First-principles data

TaWMoAs3 [P3m1] by revTPSS -> atomic volume 16.2 A^3/atom
rock-salt LaN [Fm-3m] by DFT (r2SCAN) -> atomic volume 18.6 A^3/atom; vs experiment: volume = 18.50 Å³/atom (diffraction)
Cd2HgF6 [Immm] by DFT (LDA) -> atomic volume 12.8 A^3/atom
GeSi3O8 [C2] by DFT-PBEsol -> atomic volume 14.7 A^3/atom